Computed values

PET-MAD-S 1.6 (machine-learned potential) run on orthorhombic MgCd2HgTe4 (space group Amm2) finished: bulk modulus B_0 = 38 GPa
DFT-PBEsol run on half-Heusler MnPtSn finished: average volume per atom = 19.1 Å^3/atom [experimental value: volume = 20.47 Å³/atom (diffraction)]
rev-vdW-DF2 run on trigonal Ga2AlB3P6 (space group P3m1) finished: average volume per atom = 17.0 Å^3/atom
DFT-PBEsol run on Ti5VO10 (space group Amm2), +1% biaxial strain in the (001) plane finished: net magnetic moment μ = 0.28 Bohr magnetons per atom
DFT-PBEsol run on anatase-type stannic oxide finished: bulk modulus B_0 = 152 GPa [experimental value: SnO2 (P42/mnm): bulk modulus = 203 GPa (polycrystal, ultrasonic)]
DFT-PBEsol run on monoclinic HfWTi2Si4 (space group Pm), +1.5% biaxial strain parallel to (001) finished: electronic DOS in a window of about ±0.2 eV centered on the Fermi energy = 0.574 states/eV per atom, strain energy per atom = 6.009 meV/atom, mean biaxial stress (tension positive) = 4.302 GPa
DFT-PBEsol run on orthorhombic ordered W0.25Mo0.75N (space group Fmm2), -1.6% axial strain in the [010] direction finished: maximum first-shell bond length around molybdenum = 2.193 Å, mean transverse normal strain = 0.367 %
PBE+D3(BJ) run on Sc2CuS3Se (space group P-6m2), +1.5% uniaxial strain along [11-20], other dimensions held finished: net magnetic moment μ = 0.06 Bohr magnetons per atom
SevenNet-0 (machine-learned potential) run on T′-phase neodymium cuprate, +1.8% shear deformation between [100] and [001] finished: strain energy per atom = 0.466 meV/atom, shearing stress (τ) = 0.598 GPa
RPBE run on W (tungsten) finished: average volume per atom = 16.3 Å^3/atom [experimental value: volume = 15.85 Å³/atom (298 K, diffraction)]
RPBE run on CaCd2P2 (space group P-3m1), -2% biaxial strain in the (0001) plane finished: theoretical E_g = 1.03 eV [experimental value: unstrained CaCd2P2 (P-3m1): band gap = 1.58 eV (powder, photoluminescence)]
DFT-PBEsol run on tetragonal Sr2NbTiO6 (space group P4/mmm), +1.5% biaxial strain parallel to (110) (remark: doubtful: the k-mesh, or the interpolation on it, may be too coarse) finished: electronic DOS in a window of about ±0.2 eV centered on the Fermi energy = 0.195 states/eV per atom
SevenNet-0 (machine-learned potential) run on monoclinic BaHgPb (space group C2/m), +3% biaxial strain parallel to (001) finished: strain energy per atom = 6.618 meV/atom, mean biaxial stress (tension positive) = 0.970 GPa
DFT-r2SCAN run on cubic Sr2NiAsO6 (space group Fm-3m) finished: highest spin magnetic moment among all atomic sites = 1.810 μB
DFT-PBE run on InAl4P5 (space group R3m), -3% uniaxial strain along [0001] (remark: without LO-TO splitting) finished: highest-frequency Γ mode without LO–TO splitting = 471 cm⁻¹
DFT-PBEsol run on tetragonal ordered Na0.4Li0.6F (space group I4/mmm), (001) biaxial strain, ε_∥ = +3%, ε_⊥ = 0 (remark: doubtful) finished: hole eff. mass (directional harmonic avg.) = 3.380 m_0
RPBE+D3 run on tetragonal ordered Mg0.75Zn0.25O (space group P4/mmm) finished: theoretical smallest valence-to-conduction band gap at the same k-point = 3.357 eV
HSE03 run on SnS2 (tin(IV) sulfide), 2D slab finished: electron affinity = 5.10 eV
DFT-r2SCAN run on Zr2TaNbN4 (space group Pmm2) finished: lattice parameter along the a axis = 3.065 Å, lattice parameter b = 5.533 Å, lattice parameter c = 5.331 Å, crystallographic density D_x = 9.411 g/cm³, mean nearest-neighbour distance = 2.225 Å, min. N–1NN distance = 2.201 Å
DFT-r2SCAN run on cristobalite-like boron phosphate finished: C33 = 177.8 GPa, C44 = 69.72 GPa, Hill-averaged Poisson ratio = 0.118, longitudinal wave speed c_L in a polycrystal = 7.377 km s⁻¹, aggregate shear-wave velocity V_S = 4.856 km s⁻¹, Debye temperature from elastic constants = 722.3 K
DFT-PBE run on monoclinic Pd3Ni5Si8 (space group Pm), +1.5% biaxial strain parallel to (010) finished: maximum first-shell bond length around silicon = 2.702 Å, strain perpendicular to the (010) plane = -2.548 %
PET-OMAD-S+D3(BJ) (machine-learned potential) run on α-quartz silicon dioxide, -1% biaxial strain parallel to (0001) finished: average volume per atom = 12.1 Å^3/atom [experimental value: unstrained SiO2 (P3121): volume = 12.62 Å³/atom (diffraction)]
PET-OMat-S (machine-learned potential) run on trigonal AgCuSnBi (space group P3m1) finished: frequency of the lowest Γ-point optical mode (negative values denote imaginary frequencies) = 66.85 cm⁻¹
DFT-r2SCAN run on hexagonal ordered Sn0.5Ge0.5 (space group P6_3mc) finished: C44 = 28.76 GPa, Hill-averaged Poisson ratio = 0.236, Vickers hardness H_V from an empirical formula = 5.338 GPa, longitudinal wave speed c_L in a polycrystal = 4.294 km s⁻¹, aggregate shear-wave velocity V_S = 2.524 km s⁻¹, Debye temperature from elastic constants = 272.2 K
DFT-PBE run on rhombohedral Cu2MgMn3O8 (space group R-3m) (remark: doubtful: the gap is so narrow that the bands may be inverted) finished: hole eff. mass (directional harmonic avg.) = 1.060 m_0
DFT-PBEsol run on cubic perovskite KSnI3 (space group Pm-3m) finished: average volume per atom = 45.5 Å^3/atom
DFT-r2SCAN run on Na9Ga4 (space group Cmcm) finished: theoretical E_g = 0.00 eV
DFT-PBEsol run on orthorhombic BaPbZr2O6 (space group Pmm2) finished: lattice parameter along the a axis = 4.166 Å, lattice parameter b = 8.325 Å, lattice parameter c = 4.202 Å, crystallographic density D_x = 7.098 g/cm³, mean nearest-neighbour distance = 2.180 Å, min. Zr–1NN distance = 2.012 Å
PBE+D3(BJ) run on ZrPtS4 (space group P2/m), on the lattice of TiPtS4 finished: theoretical smallest valence-to-conduction band gap at the same k-point = 0.454 eV
DFT-PBE run on cubic NiPt2 (space group Fm-3m) (remark: without LO-TO splitting) finished: highest-frequency Γ mode without LO–TO splitting = 263 cm⁻¹
DFT (LDA) run on ilmenite-type magnesium metastannate (space group R-3), at p = 2.5 GPa finished: average volume per atom = 10.9 Å^3/atom
DFT-PBEsol run on Pt3Au (space group Pm-3m) finished: crystallographic density D_x = 21.00 g/cm³, mean nearest-neighbour distance = 2.797 Å, lattice parameter along the a axis = 3.955 Å, average distance from the Pt site to its 12 nearest neighbors = 2.797 Å